DFT results

We ran PET-MAD-S 1.6 (machine-learned potential) on Y$_2$Mo$_2$C$_3$ [No. 12] (remark: without LO-TO splitting) and found that its maximum zone-center phonon frequency (no LO-TO splitting) is 553 cm-1.
When ScPtAg$_2$ [No. 123] is calculated with SevenNet-0 (machine-learned potential) (remark: without LO-TO splitting), the maximum zone-center phonon frequency (no LO-TO splitting) is 184 cm-1.
When ZrCo$_3$ [No. 221] is calculated with PBEsol (remark: without LO-TO splitting), the maximum zone-center phonon frequency (no LO-TO splitting) is 265 cm-1.
When Ti$_3$Al$_2$Cu [No. 164] is calculated with MACE-MPA-0 (machine-learned potential) (remark: without LO-TO splitting), the maximum zone-center phonon frequency (no LO-TO splitting) is 320 cm-1.
We ran PET-OMAD-S (machine-learned potential) on Pd$_4$Tl$_3$ [No. 148] (remark: without LO-TO splitting) and found that its maximum zone-center phonon frequency (no LO-TO splitting) is 191 cm-1.
We ran r2SCAN on Sn$_3$As$_4$ [No. 215] (at 2 GPa) (remark: without LO-TO splitting) and found that its maximum zone-center phonon frequency (no LO-TO splitting) is 232 cm-1.
We ran Stillinger-Weber (force field) on zinc-blende HgSe [F-43m] (remark: without LO-TO splitting) and found that its maximum zone-center phonon frequency (no LO-TO splitting) is 216 cm-1. In the lab, it shows a highest zone-centre phonon of 133 cm⁻¹ (90 K, Raman scattering).
We ran PBEsol on ThTeF$_2$ [No. 59] (remark: without LO-TO splitting) and found that its maximum zone-center phonon frequency (no LO-TO splitting) is 385 cm-1.